Calculated properties

Calculations on Se at the O position in α-cristobalite GeO2 (substituted fraction x = 1/16) with GGA-PBEsol yield a calculated widest gap near the Fermi level of 2.002 eV and a calculated gap between filled and empty levels of 2.002 eV. In experiments on undoped GeO2 (rutile, P42/mnm), the band gap is 4.68 eV (10 K, optical absorption).
With HSE06, we obtain for BaCuAsS4 [No. 82] a calculated widest gap near the Fermi level of 2.184 eV and a calculated gap between filled and empty levels of 2.184 eV.
With HSE06, we obtain for zinc-blende CdS [No. 216] a calculated widest gap near the Fermi level of 2.123 eV and a calculated gap between filled and empty levels of 2.123 eV. As measured, it has a band gap of 2.4 eV (zincblende, 300 K, direct).
Calculations on Y3Sc2InN6 [Cm] with GW (G0W0@PBE) yield a calculated widest gap near the Fermi level of 1.257 eV and a calculated gap between filled and empty levels of 1.257 eV.
Calculations on Ga substituting for Mg in MgHgSe2 [I-42d] (1 in 10) with HSE06 yield a calculated widest gap near the Fermi level of 1.439 eV and a calculated gap between filled and empty levels of 0.000 eV.
With HISS, we obtain for a neutral Ti vacancy (site 1 of 3) in Rb2Ti6O13 [No. 12] (simulation box of 42 atoms) a calculated widest gap near the Fermi level of 3.877 eV, a calculated gap between filled and empty levels of 3.877 eV, a net spin moment of the cell of 2 μB and a largest spin moment on one atom of 0.684 μB.
With GGA-PBEsol, we obtain for Co at the Cu position in 2H-CuAlO2 [No. 194] (substituted fraction x = 1/8) (remark: doubtful: the run may have ended in a false, metastable or unconverged electronic or spin state) a calculated widest gap near the Fermi level of 0.789 eV and a calculated gap between filled and empty levels of 0.000 eV.
With r²SCAN, we obtain for Se at the S position in BaMgS2O8 [No. 148] (substituted fraction x = 1/8) a calculated widest gap near the Fermi level of 5.566 eV and a calculated gap between filled and empty levels of 5.566 eV.
With r2SCANh, we obtain for VTiTaO6 [P42nm] (remark: doubtful) a calculated widest gap near the Fermi level of 1.715 eV.
With LDA, we obtain for a neutral In-on-Na antisite in NaCd2InS4 [I-42m] (32-atom cell) a calculated widest gap near the Fermi level of 0.729 eV and a calculated gap between filled and empty levels of 0.000 eV.
With r2SCAN-L, we obtain for K2CuNiF6 [No. 139] (remark: doubtful) a calculated widest gap near the Fermi level of 0.869 eV and a calculated gap between filled and empty levels of 0.000 eV.
Calculations on As at the Te position (site 2 of 2) in ordered CdS0.25Te0.75 [No. 31] (with 16.7% arsenic) with SOGGA yield a calculated widest gap near the Fermi level of 0.476 eV and a calculated gap between filled and empty levels of 0.000 eV.